Computed values

Zn2AuY3 (space group #123), neutral Au monovacancy, pure-element reservoirs, 24-atom supercell | mBEEF (remark: doubtful: it includes the strain energy of another functional's geometry) | defect formation enthalpy ΔHf 2.58 eV
α-B (space group #166), Be substitutional (6-fold site), 1/48 substitution | r2SCAN+rVV10 | total spin magnetic moment of the cell 1 Bohr magnetons | highest spin magnetic moment among all atomic sites 0.252 Bohr magnetons
δ-Al3Pd2 (space group #164), substitutional Sn impurity at the Pd site, 1/18 substitution | HSE | substitution energy E_sub 3.17 eV
RuO3 (space group P6322) | r2SCAN+rVV10 | DOS near EF (about ±0.4 eV) 0.433 states/eV per atom
Al4Ru5Ti (space group #123), neutral Ru on the Al site (site 1 of 2), pure-element reservoirs, 40-atom supercell | PET-OMat-S (machine-learned potential) | defect formation enthalpy ΔHf 1.94 eV
Pt2RhTi3 (space group #123) | mBEEF | DOS near EF (about ±0.2 eV) 1.057 states/eV per atom
Zn3Au9La (space group #2) | r2SCAN+D3(BJ)-ATM+SOC | DOS near EF (about ±0.4 eV) 0.333 states/eV per atom
Ni4Co2TaTi (space group #25) | BEEF-vdW | net magnetization 0.22 Bohr magnetons per atom
Pt2Nb (space group #71) | HISS | theoretical band gap Eg 0.00 eV
NbTe5 (space group Cmcm), sheet, 1 layer | rVV10 | work function φ 4.35 eV
Fe2TiSr3O9 (space group #164) | PBEsol+U | DOS near EF (about ±0.4 eV) 0.318 states/eV per atom | degree of spin polarisation around EF 21.50 % | highest spin magnetic moment among all atomic sites 3.906 Bohr magnetons
ordered Mg0.5Zn0.5O (space group #65), substitutional N impurity at the O site (site 3 of 4), 1/12 substitution | HSE (remark: doubtful: a hybrid seldom loses a moment, so this one has probably kept a false state from its start) | theoretical max. energy gap near EF 3.036 eV | theoretical energy gap between occupied and unoccupied states 0.000 eV | total spin magnetic moment of the cell 0.000 Bohr magnetons | highest spin magnetic moment among all atomic sites 0.000 Bohr magnetons; vs experiment: Mg0.5Zn0.5O (alloy): band gap = 4.5 eV (film)
CuPbF6 (space group P-1), neutral Pb vacancy, 32-atom cell | GGA-PBEsol (remark: doubtful: a missing or small moment may come from starting with too little spin, or none) | total spin magnetic moment of the cell 4 Bohr magnetons | highest spin magnetic moment among all atomic sites 0.968 Bohr magnetons
In2Rh4V3Nb (space group #38) | HISS (remark: doubtful: the average over energy may be far from the value at the Fermi level itself, and can even change the other way) | DOS near EF (about ±0.4 eV) 0.414 states/eV per atom
Nb3TeCl7, 2D sheet | r²SCAN | theoretical max. energy gap near EF 0.985 eV | theoretical energy gap between occupied and unoccupied states 0.985 eV
ZrHf2Sc2(10-11) (space group #166), t_film = 8.2 Å | HSE (remark: doubtful: it includes the strain energy of another functional's geometry) | surface energy γ 1.63 J/m2
Hg3TeSe2 (space group #6) | DFT-LDA (remark: doubtful: it includes the strain energy of another functional's geometry) | alloy formation enthalpy from the R3m parent compounds HgSe and HgTe 10.68 meV atom⁻¹
MoW2Ta (space group #99), neutral Mo on the W site (14-fold site), pure-element reservoirs, 32-atom supercell | MS0 (remark: doubtful: it includes the strain energy of another functional's geometry) | defect formation enthalpy ΔHf -0.09 eV
Ta4Ba5O15 (space group #164), substitutional Cs impurity at the Ba site (site 1 of 3), 1/5 substitution | DD-PBE0 | theoretical energy gap between occupied and unoccupied states 0.000 eV | total spin magnetic moment of the cell 1 Bohr magnetons | highest spin magnetic moment among all atomic sites 0.147 Bohr magnetons
Sn6AuPdSb2, slab model of the (100) surface, thickness ≈ 12 Å, indices referred to the ordered cell | GGA-PBEsol | unit cell dimension a 6.381 angstrom | lattice parameter b 6.522 angstrom | mean NN distance 2.798 angstrom | thickness d from the bottommost to the topmost atom 9.092 angstrom
Rh3Mn2Mg (space group #123), neutral Rh monovacancy (14-fold site), 24-site supercell | PBEsol+DMFT | largest screened d-shell local moment in the paramagnetic phase 3.870 Bohr magnetons | largest equal-time local magnetic moment of any d shell 3.989 Bohr magnetons
Y8C4Bi (space group #12), neutral C monovacancy (site 1 of 2), pure-element reservoirs, 26-atom supercell | vdW-DF (remark: doubtful: it includes the strain energy of another functional's geometry) | defect formation enthalpy ΔHf 1.47 eV
Zn4Rh2Y(1 0 0) (space group #136), t_film = 3.7 Å | r²SCAN | surface energy γ 1.48 J/m2
chalcopyrite ZnGeP2, substitutional Nb impurity at the Zn site, 1/8 substitution | r²SCAN (remark: doubtful) | total spin magnetic moment of the cell 0.997 Bohr magnetons
Na2CN2 (space group C2/m), (010) surface, 14.8 Å film | MACE-MPA-0 (machine-learned potential) | surface energy γ 0.38 J/m2
BaSF(1 0 0) (space group #12), t_film = 8.8 Å | GGA-PBEsol | surface energy γ 0.66 J/m2
Co3RhMn4(1 0 0) (space group #139), t_film = 10.1 Å | AM05 | work function φ 4.48 eV
Bi2SnHg, slab model of the (11-20) surface, roughly 9 Å in thickness, a {110} face of the cubic parent, outermost mercury substituted with magnesium | r²SCAN (remark: doubtful) | DOS near EF (about ±0.2 eV) 0.507 states/eV per atom
FeTa4P (space group #124), substitutional Ni impurity at the Fe site, 1/4 substitution | r²SCAN | substitution energy E_sub -0.92 eV
Sn3O4 (space group #14) | r²SCAN | theoretical max. energy gap near EF 2.116 eV | theoretical energy gap between occupied and unoccupied states 2.116 eV; vs experiment: Sn3O4 (P21/c): band gap = 2.61 eV (nanostructure, diffuse reflectance)
AgRuY2C (space group #123), substitutional La impurity at the Y site, 1/12 substitution | r²SCAN | DOS near EF (about ±0.4 eV) 0.436 states/eV per atom
LaCuZnGa2 (space group I-4m2), (100) surface, 8.5 Å film | DFT-LDA (remark: doubtful: it includes the strain energy of another functional's geometry) | surface energy γ 1.46 J/m2